With DFT (PBEsol), we obtain for a sheet of GaS a lattice constant a of 3.584 Å, a mean distance to the nearest neighbour of 2.346 Å, a height between the outermost atoms of 4.655 Å and a mean distance from S to its 3 nearest neighbours of 2.346 Å.
With DFT (PBEsol), we obtain for the (11-20) surface plane of InGa2AsSb2 (P3m1) (film 6.5 angstroms in thickness) an ionization potential of 4.75 eV.
Calculations on a nanosheet of BiSbTe3 with PW91 yield an electron affinity of 4.40 eV.
With DFT (PBEsol), we obtain for the (100) surface plane of PtZrSi2 (Pmn21) (film 6.1 angstroms in thickness) a surface energy of 1.44 J/m².
Calculations on the (100) surface plane of In3AsSb2 (I-4m2) (film 4.5 angstroms in thickness) with HSE06 hybrid DFT yield an electron affinity of 3.64 eV.
Calculations on a Vac_O⁰ center in rutile germanium dioxide (P42/mnm) (supercell of 24 atoms) with DFT (PBEsol) yield a calculated widest gap near the Fermi level of 1.324 eV and a calculated gap between filled and empty levels of 1.324 eV. As measured, undoped GeO2 (rutile, P42/mnm) has a band gap of 4.68 eV (10 K, optical absorption).
Calculations on the (010) surface plane of Ni2Pt (P21/m) (film 4.0 angstroms in thickness) with DFT (PBE) yield a spin polarisation near the Fermi level of -80.99 % and a largest spin moment on one atom of 0.931 μB.
Calculations on a Vac_Hf⁰ center (14-fold site) in NiHf6Sb2 (P31m) (supercell of 27 atoms) with DFT (PBE) yield a density of states within about 0.4 eV of the Fermi level of 0.736 states/eV per atom.
Calculations on a P_Ge center (site 7 of 11) in Ge11Si (P1) (on 1 of 22 sublattice sites) with DFT (PBE) yield a lattice constant a of 4.080 Å, a lattice constant b of 7.032 Å, a lattice constant c of 10.68 Å, a mean distance from the doped site to its 4 nearest neighbours of 2.464 Å and a change in volume per atom of 0.203 %.
With MACE-MPA-0 (machine-learned potential), we obtain for NiCoB2 (Amm2) a bulk modulus of 253 GPa.
Calculations on a Sb_Se center (site 5 of 7) in Mo4SSe7 (Pm) (on 1 of 14 sublattice sites) with rev-vdW-DF2 yield a lattice constant a of 5.699 Å, a lattice constant b of 3.291 Å, a lattice constant c of 13.04 Å, a mean distance from the doped site to its 3 nearest neighbours of 2.783 Å and a change in volume per atom of 1.067 %.
With r2SCAN meta-GGA, we obtain for rock-salt HfN (Fm-3m) a volume of 11.6 Å³ per atom. Experiment gives it a volume of 11.53 Å³/atom (diffraction).
With HSE06@PBE, we obtain for cubic SrZrO3 (Pm-3m) a calculated band gap of 5.17 eV.
With HSE06@PBE, we obtain for a neutral Se vacancy (next to 1 Cd and 3 Hg) in CdHgZn2Se4 (P3m1) (32-atom cell) a calculated widest gap near the Fermi level of 1.198 eV and a calculated gap between filled and empty levels of 1.198 eV.
Calculations on the (010) surface plane of GaCuSeTe (Cc) (film 12.5 angstroms in thickness) with RPBE yield an ionization potential of 4.73 eV.
With r2SCAN meta-GGA, we obtain for a sheet of 2H-WTe2 (P63/mmc) (2 layers) a calculated smallest direct gap of 1.181 eV.
With DFT-LDA, we obtain for the (101) surface of Ni2B (I4/mcm) (4.9 Å film) (remark: doubtful: it includes the strain energy of another functional's geometry) a surface energy of 3.12 J/m².
With r2SCAN meta-GGA, we obtain for Pb2Si3Ge5 (C2) a density of 5.780 g/cm³, a mean distance to the nearest neighbour of 2.467 Å, a lattice constant a of 12.96 Å, a lattice constant b of 5.843 Å, a lattice constant c of 9.170 Å and a β of the conventional cell of 134.5 °.
Calculations on the (110) surface plane of Ni3Pd (Pmmm) (film 6.2 angstroms in thickness) with WC yield a net magnetic moment of 0.64 μB per atom.
Calculations on a F_i⁰ center in CdBeSeS (Pmm2) (32-atom supercell, referenced to the pure elements) with PBEsol+D3(BJ) (remark: doubtful: it includes the strain energy of another functional's geometry) yield a formation energy of -2.03 eV.
With DFT (PBE), we obtain for the (11-20) surface plane of GaInPSb (R3m) (film 8.6 angstroms in thickness) a surface energy of 0.23 J/m².
With DFT (PBE), we obtain for Hg4Te3Se (P-43m) a formation energy of -0.15 eV per atom.
Calculations on a Vac_In⁰ center in Ga3In2Sb5 (C2) (30-atom supercell, referenced to the pure elements) with PBE+D3 (remark: doubtful: it includes the strain energy of another functional's geometry) yield a formation energy of 2.07 eV.
With MACE-MPA-0 (machine-learned potential), we obtain for Zn2SO (P4/mmm) a formation energy of -0.78 eV per atom.